* In5GaTeSe5 [Cm], sheet, 1 layer: HISS calculated bandgap energy 2.46 eV
* Nb$_{3}$TiCN$_{3}$ [Pm-3m, No. 221], phosphorus replacing carbon, 1 in 4: r²SCAN+SOC (remark: doubtful: it includes the strain energy of another functional's geometry) substitution energy 2.13 eV
* FeMn$_{2}$B$_{2}$ [P4/mbm, No. 127]: r²SCAN (remark: doubtful) average volume per atom 8.9 Å³/atom
* Co$_{2}$YBGe(100) [I4mm, No. 107], 3.7 Å film: HSE12 work function φ 3.95 eV
* PbTe2 [I4/mcm], Br substituting for Te, 1 in 16: DFT-LDA (remark: doubtful: it includes the strain energy of another functional's geometry) substitution energy -0.96 eV
* Al$_{4}$CuIr$_{3}$(110) [P4/mmm, No. 123], 10.5 Å film: BEEF-vdW (remark: doubtful: it includes the strain energy of another functional's geometry) surface energy σ 1.74 J/m^2
* CoPd3PtNi4 [Fmm2]: PET-OMat-S (machine-learned potential) isotropic aggregate V$_{S}$ 2.474 km s⁻¹, θ$_{D}$^el 350.9 K
* Zn$_{3}$Mo(0001) [P6$_{3}$/mmc, No. 194], 4.4 Å film: r²SCAN surface energy σ 1.65 J/m^2
* YCuMnTe3 [Cmcm]: rVV10 a-axis length 4.142 angstrom, b 14.51 angstrom, c-axis length 11.33 angstrom, mass density 5.755 g cm⁻³, average nearest-neighbor distance 2.748 angstrom, mean layer spacing 7.256 angstrom
* Y$_{8}$C$_{4}$Bi [C2/m, No. 12]: r²SCAN+SOC electronic density of states near the Fermi level (within about 0.4 eV) 0.684 states/eV per atom
* Mo$_{4}$NbTa$_{3}$ [P4/mmm, No. 123]: GGA-PBEsol electronic density of states near the Fermi level (within about 0.4 eV) 0.682 states/eV per atom
* Al4B2N2AsP3 [P1]: r²SCAN average volume per atom 14.2 Å³/atom
* Sb2Se [P-3m1], neutral Se vacancy (6-fold site), 36-atom cell, Se-rich: SevenNet-l3i5+D3(BJ) (machine-learned potential) formation energy 1.81 eV
* sodium iodate (NaIO$_{3}$) [Pnma, No. 62], (100) slab, 9.6 Å film: r²SCAN+rVV10 ionization potential (IP) 7.30 eV
* AuCu2 [I41/amd]: GGA-PBEsol formation energy per atom -0.04 eV per atom
* cubic Laves phase Rh$_{2}$La: LDA (VWN) (remark: doubtful: the average over energy may be far from the value at the Fermi level itself, and can even change the other way) electronic density of states near the Fermi level (within about 0.4 eV) 0.764 states/eV per atom
* tetragonal lanthanum orthoniobate, hafnium replacing niobium, 12.5% Hf: HSE calculated largest gap near E$_{F}$ 5.328 eV, calculated occupied-unoccupied gap 0.000 eV, total spin moment per cell 1 Bohr magnetons, largest local spin magnetic moment μ$_{spin}$ 0.150 Bohr magnetons [experiment: undoped LaNbO4 (monoclinic fergusonite, C2/c): band gap = 4.35 eV (powder, UV-vis diffuse reflectance)]
* WNb$_{2}$TaC$_{4}$(11-20) [R3m, No. 160], 7.8 Å film: HSE calculated bandgap energy 0.00 eV
* TiRh4Al5 [P4/mmm], (110) surface, 6.3 Å film: PET-OMAD-S (machine-learned potential) surface energy σ 1.90 J/m^2
* In2Ga6Se7S, Br substituting for Se (site 1 of 7) in a sheet, 1 in 14: HSE calculated occupied-unoccupied gap 0.000 eV
* Ir$_{2}$Mg$_{2}$Sr(100) [I4/mmm, No. 139], 13.1 Å film: DFT-LDA (remark: doubtful: it includes the strain energy of another functional's geometry) surface energy σ 1.35 J/m^2
* CuAg$_{2}$ [P-3m1, No. 164], nickel replacing silver (site 2 of 3), 1 in 24: r²SCAN substitution energy 0.75 eV
* IrSr$_{3}$LiO$_{6}$ [R-3c, No. 167], palladium replacing iridium, 1 in 4: r²SCAN+rVV10 substitution energy 0.88 eV
* Au$_{2}$Pd$_{3}$Pt(101) [P4/mmm, No. 123], 13.6 Å film: GGA-PBEsol calculated bandgap energy 0.00 eV
* Ir$_{3}$Ca$_{5}$O$_{12}$ [P-62m, No. 189]: mBEEF electronic density of states near the Fermi level (within about 0.4 eV) 0.499 states/eV per atom
* Sn$_{3}$Nb$_{2}$Zr$_{3}$ [P6$_{3}$/mcm, No. 193], neutral tin self-interstitial, 32-atom cell, from the pure elements: r²SCAN formation energy 0.09 eV
* GaIn$_{5}$N$_{5}$Sb [P3m1, No. 156], neutral nitrogen vacancy (site 2 of 5), 36-atom cell, from the pure elements: HSE (remark: doubtful: it includes the strain energy of another functional's geometry) formation energy 1.78 eV
* Al$_{3}$Zn(110) [P4/mmm, No. 123], 4.0 Å film: GGA-PBEsol work function φ 4.40 eV
* InAgLa$_{4}$(110) [P4/mmm, No. 123], 8.3 Å film: r²SCAN+D3(BJ)-ATM work function φ 3.10 eV
* Zr$_{2}$SrBaO$_{6}$ [I-42m, No. 121]: GGA-PBEsol formation energy per atom -3.41 eV per atom
* LaGaAl2O6 [P-1]: GGA-PBEsol orientationally averaged electronic relative permittivity ε$_{r}$,∞ 3.699, orientationally averaged refractive index in the long-wavelength limit 1.923
* FeMnBaP$_{2}$ [I-4m2, No. 119], chlorine replacing phosphorus, 1 in 10: GGA-PBEsol (remark: doubtful) total spin moment per cell 2.032 Bohr magnetons